Calculated properties

formula & symmetry & method & remark & result & experiment \\
\hline
monoclinic Sc3Np(BO3)4 & #5 & DFT-r2SCAN & - & cell volume per atom 11.0 Å³ per atom & - \\
TiNiC & P-62m & DFT-r2SCAN & - & nearest-neighbour bond length d(Ni–C) 2.12 Å; nearest-neighbour bond length d(Ti–C) 2.28 Å & - \\
orthorhombic Sr2CaF6 & #71 & DFT-r2SCAN & - & electron DOS effective mass 0.54 m₀; effective conduction band density of states (300 K) 1e+19 cm^-3; gap to the next-higher conduction band 1.23 eV; effective mass (holes) 3.4 m₀; valence band DOS mass 6.9 m₀; effective density of states in the valence band at 300 K 4.6e+20 cm^-3 & - \\
orthorhombic Ba2SnTeSe5 & #36 & r2SCAN+rVV10 & - & enthalpy of formation -1.21 eV/atom & - \\
rhombohedral Rb2RhU3O12 & #166 & DFT-r2SCAN & - & conduction-band effective mass parallel to the ab plane 28 m₀; c-axis electron effective mass 18 m₀ & - \\
Ca4Si2O7F2 & P21/c & DFT-r2SCAN & - & cell volume per atom 13.5 Å³ per atom & volume 13.38 Å³/atom (diffraction) \\
monoclinic Mg2Ag2In & #15 & DFT-r2SCAN & - & real dielectric function ε1(633 nm) -13; imaginary relative permittivity (2nk) at 633 nm 29 & - \\
orthorhombic La2Pd2Pt6P & #38 & DFT-r2SCAN & - & imaginary dielectric function ε2 (interband only) at 3 eV 13; imaginary dielectric function ε2 (interband only) at 5 eV 7.2 & - \\
orthorhombic CsGeH3 & #62 & DFT-r2SCAN & - & number of electrons in occupied 1s states per H atom 1.1; occupied H 1s band center relative to the valence band maximum -3.96 eV & - \\
rhombohedral Ca4CdSe5 & #166 & r2SCAN+rVV10 & - & mean Bader atomic volume of calcium 13.7 Å³; mean Bader atomic volume of cadmium 18.0 Å³; mean Bader atomic volume of selenium 35.7 Å³ & - \\
monoclinic Y2Pt3 & #12 & DFT-r2SCAN & - & ρλ along the worst axis 21.4 ×10⁻¹⁶ Ω m² & - \\
orthorhombic MgNiZn & #74 & DFT-r2SCAN & - & Ni 3d partial density of states at the Fermi level per eV per Ni atom 0.48; Zn 3d partial density of states at the Fermi level per eV per Zn atom 0.011 & - \\
CaAgSn2S4 & P2/m & DFT-r2SCAN & - & Vzz at the Ag nucleus 0.82 ×10²¹ V/m²; electric field gradient asymmetry η at the silver nucleus 0.60; Vzz at the Ca nucleus 0.47 ×10²¹ V/m²; electric field gradient asymmetry η at the calcium nucleus 0.25; abs(CQ) for Ca 0.460 MHz; highest pure quadrupole resonance frequency of calcium 0.098 MHz & - \\
monoclinic Na3Ca2UTe6 & #12 & r2SCAN+rVV10 & - & electron DOS effective mass 7.7 m₀; effective conduction band density of states (300 K) 5.4e+20 cm^-3; energy separation to the next conduction band of the same spin 0.01 eV; effective mass (holes) 2.8 m₀; valence band DOS mass 5.9 m₀; effective density of states in the valence band at 300 K 3.6e+20 cm^-3 & - \\
cubic UO3 & #221 & DFT-r2SCAN & - & number of electrons in occupied 6d states per U atom 1.6; occupied U 6d band center relative to the valence band maximum -3.26 eV; number of electrons in occupied 5f states per U atom 2.4; occupied U 5f band center relative to the valence band maximum -2.15 eV; number of electrons in occupied 2p states per O atom 4.4; occupied O 2p band center relative to the valence band maximum -2.24 eV & - \\
IrSiSe & P21/c & DFT-r2SCAN & - & C44 88.2 GPa; C55 85.8 GPa; C66 105 GPa; C15 6.0 GPa; C25 -19.2 GPa; C35 -22.7 GPa & - \\
Ni6BP2 & P-62m & DFT-r2SCAN & - & enthalpy of formation -0.47 eV/atom & - \\
tetragonal Hf5AlPb2 & #140 & DFT-r2SCAN & - & computed E_gap 0.00 eV & - \\
cubic CoRh5S8 & #216 & DFT-r2SCAN & - & G 49.8 GPa; Young's modulus (Y) 130 GPa; negative ratio of transverse to axial strain 0.30; mass per unit volume 5.80 g/cm3; bulk modulus (K) 110 GPa; universal anisotropic index 0.01 & - \\
tetragonal Sc6CoRu & #139 & DFT-r2SCAN & - & normalized volume derivative of the magnetic moment, (V/M)(dM/dV) 0.37; bulk modulus (K) 72.8 GPa & - \\
MnNi15Al4 & P4/mmm & DFT-r2SCAN & - & normalized volume derivative of the magnetic moment, (V/M)(dM/dV) 0.89; bulk modulus (K) 198 GPa & - \\
trigonal BiScSbO6 & #163 & DFT-r2SCAN & - & density of states at the Fermi level 0.30 per eV per atom & - \\
trigonal Hg3ZrS2F6 & #164 & DFT-HSE06 & - & computed Eg (direct) 5.13 eV; computed band gap with SOC 4.86 eV; computed direct gap Eg,dir with spin-orbit coupling included 5.10 eV & - \\
monoclinic P2S7 & #14 & r2SCAN + spin-orbit coupling & - & band gap Eg including spin-orbit coupling (r2SCAN) 2.26 eV & - \\
orthorhombic Y4AuGa3 & #25 & DFT-r2SCAN & - & C44 50.3 GPa; C55 31.8 GPa; C66 69.5 GPa & - \\
C14H10Li2O6 & P21/c & r2SCAN+rVV10 & - & mean Bader atomic volume of lithium 3.0 Å³; mean Bader atomic volume of hydrogen 4.6 Å³; mean Bader atomic volume of carbon 9.6 Å³; mean Bader atomic volume of oxygen 17.8 Å³ & - \\
tetragonal Pt5SnSi & #123 & DFT-r2SCAN & metallic, and in good metals electrons carry most of the heat & electronic thermal conductivity LσT at 300 K (Wiedemann–Franz) 41 W/m-K; Pugh's ratio B/G 2.94; speed of sound (longitudinal) 4.41 km s⁻¹; sound velocity vT (shear mode) 2.14 km s⁻¹; average speed of sound 2.40 km s⁻¹; Debye temperature θD 284 K; κL,min 0.76 W/m-K & - \\
orthorhombic AuIn2Se & #36 & r2SCAN+rVV10 & - & ρλ along the worst axis 207 ×10⁻¹⁶ Ω m² & - \\
orthorhombic Mn2IrO6 & #58 & r2SCAN+U & - & ρλ along the worst axis 743 ×10⁻¹⁶ Ω m²; current spin polarisation P 99 % & - \\
HfCu2Zn3 & P63/mmc & DFT-r2SCAN & - & spectral extent of optical hyperbolicity 0.00 eV; interband ε2 averaged over 800–2500 nm 42 & - \\
tetragonal YbMn2Si2 & #139 & DFT-r2SCAN & - & absorption cross section per unit volume of a small sphere in water from 400 to 700 nm 14 μm²/μm³; absorption cross section per unit volume of a small sphere in water from 700 to 1350 nm 5.0 μm²/μm³ & - \\
orthorhombic Y2CrRuO7 & #74 & r2SCAN+U & - & Cr magnetic moment 2.32 Bohr magnetons; Ru magnetic moment -1.52 Bohr magnetons & - \\